First-principles data

When cobalt disilicide [Cmce, orthorhombic] is calculated with DFT (r2SCAN), the volume is 12.2 Å³/atom. In experiments on CoSi2 (Fm-3m), the volume is 12.87 Å³/atom (diffraction).